{"compound": "Ca1 H6 Lu1 Na1", "space_group": "P-6", "method": "PBEsol+D3(BJ)", "remark": "without LO-TO splitting", "top optical phonon [cm⁻¹]": 1267}
{"compound": "KO", "space_group": "C2/m", "method": "DFT-PBEsol", "remark": "without LO-TO splitting", "top optical phonon [cm⁻¹]": 858, "observed": "KO (Cmce): highest zone-centre phonon 762 cm⁻¹ (powder, Raman)"}
{"compound": "HfTiVN3", "space_group": "P3m1", "system": "+1.6% biaxial strain in the (0001) plane, other dimensions held", "method": "DFT-PBEsol", "remark": "without LO-TO splitting", "top optical phonon [cm⁻¹]": 562}
{"compound": "At6 F3 La1 Lu2", "space_group": "Cm", "method": "HSE06+D3(BJ)", "remark": "without LO-TO splitting", "top optical phonon [cm⁻¹]": 289}
{"compound": "ordered GaP0.4As0.6", "space_group": "Cm", "system": "at 6 GPa", "method": "DFT-r2SCAN", "remark": "without LO-TO splitting", "top optical phonon [cm⁻¹]": 398}
{"compound": "NbWRu6Si4", "space_group": "I4/mmm", "system": "-1% uniaxial strain along [001]", "method": "DFT-r2SCAN", "remark": "without LO-TO splitting", "top optical phonon [cm⁻¹]": 424}
{"compound": "Cs3RbAu2P2", "space_group": "Pm", "method": "DFT-PBEsol", "remark": "without LO-TO splitting", "top optical phonon [cm⁻¹]": 303}
{"compound": "Li1 O2 Ta1", "space_group": "P63/mmc", "method": "PET-OMAD-S (machine-learned potential)", "remark": "without LO-TO splitting", "top optical phonon [cm⁻¹]": 677}
{"compound": "Au1 Cs1 Se2 Zn1", "space_group": "Cmme", "system": "+2.25% shear strain between [001] and [100]", "method": "DFT-r2SCAN", "remark": "without LO-TO splitting", "top optical phonon [cm⁻¹]": 227}
{"compound": "SrCaPt2Mg", "space_group": "Imm2", "method": "PET-MAD-S 1.6 (machine-learned potential)", "remark": "without LO-TO splitting", "top optical phonon [cm⁻¹]": 278}
{"compound": "Ca2SiTe4", "space_group": "I-42m", "method": "DFT-r2SCAN", "remark": "without LO-TO splitting", "top optical phonon [cm⁻¹]": 364}
{"compound": "Cu3 S3 Ta1 Te1", "space_group": "R3m", "system": "+2.25% shear strain between [0001] and [1-100]", "method": "DFT-HSE06", "remark": "without LO-TO splitting", "top optical phonon [cm⁻¹]": 427}
{"compound": "NaLi3B2F10", "space_group": "C2/m", "system": "+0.5% biaxial strain in the (001) plane", "method": "DFT-PBEsol", "remark": "without LO-TO splitting", "top optical phonon [cm⁻¹]": 1072}
{"compound": "Bi1 Ca2 Hg1 N1", "space_group": "P4/mmm", "method": "DFT-HSE06", "remark": "without LO-TO splitting", "top optical phonon [cm⁻¹]": 391}
{"compound": "Co1 Ga3 Ni2", "space_group": "P4/mmm", "method": "AM05", "remark": "without LO-TO splitting", "top optical phonon [cm⁻¹]": 242}
{"compound": "C4 Nb1 V3", "space_group": "Pm-3m", "method": "DFT-r2SCAN", "remark": "without LO-TO splitting", "top optical phonon [cm⁻¹]": 717}
{"compound": "Au1 La1 Pd1 Zn1", "space_group": "R3m", "system": "on the lattice of LaPdCuZn", "method": "SevenNet-l3i5 (machine-learned potential)", "remark": "without LO-TO splitting", "top optical phonon [cm⁻¹]": 209}
{"compound": "In3AlS6", "space_group": "Cm", "system": "at 6 GPa", "method": "HSE06+D3", "remark": "without LO-TO splitting", "top optical phonon [cm⁻¹]": 567}
{"compound": "Al2 Ni1 Rh1", "space_group": "P4/mmm", "method": "DFT-HSE06", "remark": "without LO-TO splitting", "top optical phonon [cm⁻¹]": 356}
{"compound": "Mg3 Se2 Te3 Zn2", "space_group": "Imm2", "system": "on the lattice of Cd3Zn2Se2Te3", "method": "DFT-r2SCAN", "remark": "without LO-TO splitting", "top optical phonon [cm⁻¹]": 303}
{"compound": "scandium monosulfide (ScS)", "space_group": "P63/mmc", "method": "PET-OMAD-S (machine-learned potential)", "remark": "without LO-TO splitting", "top optical phonon [cm⁻¹]": 309}
{"compound": "La1 Na2 S3 Sc1 Se1", "space_group": "Pm", "system": "-1% biaxial strain in the (010) plane", "method": "DFT-PBEsol", "remark": "without LO-TO splitting", "top optical phonon [cm⁻¹]": 279}
{"compound": "Al2 Sc1 Si2", "space_group": "P-3m1", "method": "DFT-PBEsol", "remark": "without LO-TO splitting", "top optical phonon [cm⁻¹]": 392}
{"compound": "hafnium disulfide (HfS2)", "space_group": "R-3m", "method": "r2SCAN+D3(BJ)", "remark": "without LO-TO splitting", "top optical phonon [cm⁻¹]": 338, "observed": "HfS2 (1T, P-3m1): highest zone-centre phonon 337.4 cm⁻¹ (single crystal, 300 K, Raman scattering)"}
{"compound": "Cl1 Cs5 F4", "space_group": "C2/m", "method": "PET-MAD-S 1.6 (machine-learned potential)", "remark": "without LO-TO splitting", "top optical phonon [cm⁻¹]": 204}
{"compound": "Mo1 Rh1 V6", "space_group": "Cmmm", "method": "PET-MAD-S 1.6 (machine-learned potential)", "remark": "without LO-TO splitting", "top optical phonon [cm⁻¹]": 275}
{"compound": "In1 Pd1 Ta1", "space_group": "Cmcm", "method": "DFT-PBEsol", "remark": "without LO-TO splitting", "top optical phonon [cm⁻¹]": 201}
{"compound": "ordered CdS0.75Se0.25", "space_group": "I4/mmm", "method": "vdW-DF-C09", "remark": "without LO-TO splitting", "top optical phonon [cm⁻¹]": 255}
{"compound": "As1 Ir1 S1", "space_group": "Pca21", "method": "DFT-r2SCAN", "remark": "without LO-TO splitting", "top optical phonon [cm⁻¹]": 396}
{"compound": "Ba2In2O5", "space_group": "C2/m", "method": "DFT-PBEsol", "remark": "without LO-TO splitting", "top optical phonon [cm⁻¹]": 567}
{"compound": "As1 Sc2", "space_group": "P4/nmm", "method": "DFT-HSE06", "remark": "without LO-TO splitting", "top optical phonon [cm⁻¹]": 317}
{"compound": "TaW3", "space_group": "Immm", "system": "+1% biaxial strain in the (001) plane", "method": "DFT-r2SCAN", "remark": "without LO-TO splitting", "top optical phonon [cm⁻¹]": 212}